Calculated properties

1. cubic cobalt copper silicide (Co4Cu5Si3) [P-43m, No. 215]: DFT-PBE cell volume per atom 13 Å3/atom
2. orthorhombic intermetallic Ni5CuAl6 [Cmmm, No. 65]: EAM (force field) cell volume per atom 13 Å3/atom
3. orthorhombic tantalum oxide (Ta2O5) [Pmmn, No. 59]: DFT-PBEsol cell volume per atom 14 Å3/atom; vs experiment: Ta2O5 (Pmmm): volume = 12.73 Å³/atom (diffraction)
4. rhombohedral Cd2SSe [R-3m, No. 166]: PET-MAD-S 1.6 (machine-learned potential) cell volume per atom 22 Å3/atom
5. monoclinic zirconium titanium oxide (ZrTiO4) [P21/m, No. 11]: PET-MAD-S 1.6 (machine-learned potential) cell volume per atom 11 Å3/atom
6. 4H-Ag: MEAM (force field) cell volume per atom 17 Å3/atom; vs experiment: volume = 18.04 Å³/atom (diffraction)
7. trigonal hafnium zirconium titanium nitride (HfZrTiN3) [P3m1, No. 156]: DFT-r2SCAN cell volume per atom 11 Å3/atom
8. monoclinic iridium zinc aluminum boride (Ir4ZnAlB4) [C2/m, No. 12]: DFT-PBEsol cell volume per atom 11 Å3/atom